ordered CoGe0.25Si0.75 in R3; DFT-PBEsol; elastic constant C44: 114.7 GPa; VRH Poisson's ratio: 0.281; polycrystalline longitudinal elastic wave velocity v_l: 7.140 km s⁻¹; transverse wave speed c_T in a polycrystalline solid: 3.939 km s⁻¹; θ_D from the mean sound velocity: 589.5 K
SrS in Fm-3m, on the lattice of CaS; HSE06@PBE; calculated band gap E_g: 3.00 eV; vs measured: unstrained SrS (rock salt, Fm-3m): band gap = 4.3 eV (indirect)
ordered SnSb0.25As0.75 in Pm-3m; DFT-PBEsol (remark: doubtful: the cell and its end members may not have kept one structure); mixing enthalpy with respect to Fm-3m SnAs and Fm-3m SnSb: 32.44 meV per atom
TiSi3C4 in P-4m2, -1% biaxial strain in the (001) plane; GFN1-xTB (tight binding); cell volume per atom: 11.2 A^3/atom
antifluorite potassium telluride; DFT-PBEsol; calculated band gap E_g: 2.18 eV
copper (Cu) in Fm-3m, [111] axis strained uniaxially by +1%; PBE+D3; basal-plane resistivity scaling figure of merit (ρ_0λ): 6.551 10⁻¹⁶ Ω m²; c-axis resistivity–mean free path product: 6.596 10⁻¹⁶ Ω m²; E_strain: 0.657 meV per atom; axial stress under uniaxial loading (tensile positive): 1.965 GPa
CaMg2As2 in P-3m1, biaxially strained by +0.75% in the (0001) plane; DFT-PBEsol; lowest zone-center optical phonon frequency (negative if imaginary): 109.4 cm^-1; κ_l,avg (300 K): 5.560 W/m-K; 300 K lattice thermal conductivity (LTC) transverse to the c axis: 5.843 W/m-K; c-axis lattice thermal conductivity at 300 K: 4.995 W/m-K; mean phonon thermal conductivity κ_ph at 300 K, excluding phonon-isotope scattering: 5.625 W/m-K
Ge3C in P-4m2; DFT-PBEsol; θ_D from the mean sound velocity: 434.1 K
PtS in P42/mmc, -0.75% uniaxial strain along [001]; DFT-PBEsol; cell volume per atom: 18.3 A^3/atom; vs measured: unstrained PtS (P42/mmc): volume = 18.36 Å³/atom (diffraction)
cubic cesium cadmium chloride in Pm-3m, under 1.5 GPa; DFT-PBEsol; calculated smallest valence-to-conduction band gap at the same k-point: 2.409 eV; vs measured: CsCdCl3 (P63/mmc) at ambient pressure: optical gap = 4.75 eV (optical absorption)
ZnO in F-43m, -1% uniaxial strain along [001]; Tersoff (force field); E_strain: 0.337 meV per atom; axial stress under uniaxial loading (tensile positive): -0.855 GPa
VNbCB in P3m1; DFT-PBEsol; lowest zone-center optical phonon frequency (negative if imaginary): 253.5 cm^-1; ab-plane electron-phonon resistivity at 300 K: 13.83 μΩ·cm; phonon-limited resistivity along the c axis at 300 K: 11.31 μΩ·cm; λ: 0.496; 300 K electron mean free path: 6.660 nm